Simulation summary

We ran r2SCAN+rVV10 on Hg2Cd2ZnSe5 (I-4m2, No. 119) and found that its K_0 is 55 GPa. We ran r²SCAN on ScTi2Ga4 (I4/mmm) (no spin) and found that its K_0 is 110 GPa. We ran r²SCAN on WRu7 (P-6m2, No. 187) and found that its K_0 is 336 GPa. We ran r2SCAN+U on Pb8Ti8O23 (Pm) and found that its K_0 is 63 GPa. When CaNiGe2 (Cmcm, No. 63) is calculated with r²SCAN, the K_0 is 85 GPa. We ran r²SCAN on Ba2B2O5 (P21/c) and found that its K_0 is 66 GPa. When zinc-blende BeSe (F-43m) is calculated with r²SCAN, the K_0 is 80 GPa. In experiments on BeSe (F-43m), the bulk modulus is 92.2 GPa (zinc blende (B3), powder, 300 K). When ScFe2Si2 (Pbcm, No. 57) is calculated with r²SCAN, the K_0 is 147 GPa. When trirutile Ta2VO6 is calculated with r²SCAN, the K_0 is 209 GPa. We ran r²SCAN on ScRh3Al2 (P-3m1, No. 164) and found that its K_0 is 189 GPa. When Cr6Ni16Si7 G phase is calculated with r²SCAN, the K_0 is 187 GPa. We ran r²SCAN on Ba3AlSb3 (Cmce) and found that its K_0 is 33 GPa.